ordered Cs₃Cd₀.₅Zn₀.₅Br₅ (#121); GGA-PBE; unit cell dimension a: 9.889 Å; c-axis length: 15.79 Å
Al₂Bi₂Cl₈Cu₂S₃ (#176); PBE+D3(BJ); unit cell dimension a: 6.545 Å; c-axis length: 22.95 Å [experiment: a = 6.587, c = 22.655 Å (single crystal, single-crystal X-ray diffraction)]